Simulation summary

Ba3Sc4O9 [R-3m]; DFT (PBEsol); transverse speed of sound in a polycrystal 3.522 km/s; elastic Debye temperature 483.4 K
Mo3C2 [R-3c]; PBEsol+DMFT; calculated band gap 0.0 eV [expt.: Mo3C2 (phase not stated): band gap 0 eV (metallic, no gap)]
A15 V3Ge [Pm-3n], -1% uniaxial strain along [001]; r2SCAN meta-GGA; lowest optical phonon at the zone centre (negative if imaginary) 119.2 cm⁻¹
SrMgTl₂Cl₆ [No. 148]; GAM; hole mass (harmonic mean over directions) 4.988 m_e; elastic constant C11 38.25 GPa; elastic constant C12 26.55 GPa; elastic constant C13 19.04 GPa; elastic constant C33 35.51 GPa
RbNa2P [Fm-3m]; HSE06 hybrid DFT; density 2.715 g/cm³; mean distance to the nearest neighbour 3.184 Å; lattice constant a 7.352 Å; mean distance from the Na site to its 8 nearest neighbours 3.184 Å
Ta₂Ru₃ [No. 139]; WC; density of states within about 0.2 eV of the Fermi level 0.698 states/eV per atom
CdSiAs2 [P-4m2]; r2SCAN meta-GGA; density 5.012 g/cm³; mean distance to the nearest neighbour 2.456 Å; lattice constant a 3.956 Å; lattice constant c 6.148 Å; mean distance from the Si site to its 4 nearest neighbours 2.404 Å [expt.: CdSiAs2 (chalcopyrite, I-42d): density 5.12 g/cm³ (298 K, X-ray)]
Heusler Co₂MnGa, under biaxial strain of +1% in the (111) plane; DFT (PBEsol); net magnetic moment 1.0 μB per atom [expt.: Co2MnGa (Fm-3m): net moment 1.02 μB/atom (at 5 K, by SQUID magnetometry, on a single crystal)]
Ta3NbRe2 [P4/mmm]; SevenNet-0 (machine-learned potential) (remark: without LO-TO splitting); highest zone-center phonon frequency 145 cm⁻¹
SrAg₆F₈ [No. 148]; PET-MAD-S 1.6 (machine-learned potential); lowest optical phonon at the zone centre (negative if imaginary) 46.01 cm⁻¹
ZrTiAs₂ [No. 186]; WC; density of states within about 0.2 eV of the Fermi level 0.403 states/eV per atom
BaZnO₂ [No. 63], under biaxial strain of +2% in the (010) plane; DFT (PBEsol); volume 16 Å³ per atom [expt.: unstrained BaZnO2 (P3121): volume 17.00 Å³/atom (diffraction)]